First-principles data

1. Sr3Ga2O5Cl2 (I4/mmm): PBE+D3(BJ) atomic volume 15.4 Å³/atom; vs observed: Sr3Ga2O5Cl2 (P21): volume 18.25 Å³/atom (diffraction)
2. MnCoPd3Pt3 (Pmm2): SevenNet-l3i5 (machine-learned potential) atomic volume 15.0 Å³/atom
3. Sr2RuNbO6 (I4/m): MACE-MPA-0 (machine-learned potential) atomic volume 13.1 Å³/atom
4. Fe6Co (C2/m), biaxially strained by -0.8% in the (001) plane: EAM (force field) atomic volume 11.5 Å³/atom
5. GdCuAl (P63/mmc): DFT-PBE atomic volume 20.4 Å³/atom
6. PX-phase lead(II) titanate, biaxially strained by -1.5% in the (001) plane: PET-OMat-S (machine-learned potential) atomic volume 15.0 Å³/atom; vs observed: unstrained PbTiO3 (I4/m): volume 14.65 Å³/atom (293 K, diffraction)
7. LaYAl2O6 (R32), biaxially strained by +2% in the (0001) plane: PET-MAD-S 1.6 (machine-learned potential) atomic volume 10.9 Å³/atom
8. Ga2AlN3 (P3m1), P3m1 ordering, 17% unlike pairs: PET-OMAD-S (machine-learned potential) atomic volume 11.1 Å³/atom
9. anatase titanium(IV) oxide, biaxially strained by -1% in the (001) plane: r2SCAN+D3(BJ) atomic volume 11.3 Å³/atom; vs observed: unstrained TiO2 (I41/amd): volume 11.36 Å³/atom (diffraction)
10. KZnP (P63/mmc): PET-OMat-S+D3(BJ) (machine-learned potential) atomic volume 23.8 Å³/atom; vs observed: volume 24.48 Å³/atom (diffraction)
11. MgSn5O6 (P4mm), biaxially strained by +0.75% in the (001) plane: PBE+D3(BJ) atomic volume 17.5 Å³/atom
12. CuAuO2 (R-3m): SevenNet-0 (machine-learned potential) atomic volume 14.0 Å³/atom
13. strontium lanthanum gallate (I4mm): vdW-DF-cx atomic volume 13.4 Å³/atom
14. aluminium orthovanadate (P-42_1m), P = 4 GPa: MACE-MPA-0 (machine-learned potential) atomic volume 9.6 Å³/atom
15. HfZrVO6 (P3m1): DFT-PBE atomic volume 10.4 Å³/atom
16. Ti2TaVSi4 (Pmmm), -1.2% uniaxial strain along [100]: PET-OMat-S (machine-learned potential) atomic volume 14.6 Å³/atom
17. HgTe (F-43m): PET-OMAD-S (machine-learned potential) atomic volume 34.7 Å³/atom; vs observed: volume 34.01 Å³/atom (diffraction)
18. spinel tritin tetranitride (Fd-3m): PET-OMat-S (machine-learned potential) atomic volume 13.6 Å³/atom
19. Hf3TiO8 (Pmm2): PET-MAD-S 1.6 (machine-learned potential) atomic volume 10.9 Å³/atom
20. face-centered cubic platinum: GFN1-xTB (tight binding) atomic volume 17.3 Å³/atom; vs observed: volume 15.09 Å³/atom (diffraction)
21. CuSe (P4/nmm): PBE+D3(BJ) atomic volume 18.0 Å³/atom; vs observed: CuSe (P63/mmc): volume 19.31 Å³/atom (diffraction)
22. Li2ScTaCo4 (R-3m): DFT-PBE atomic volume 12.8 Å³/atom
23. Ga5P3As2 (R3m), -2.25% biaxial strain in the (0001) plane: DFT-PBE atomic volume 21.2 Å³/atom
24. CdZnTe2 (R3m): DFT-PBE atomic volume 32.8 Å³/atom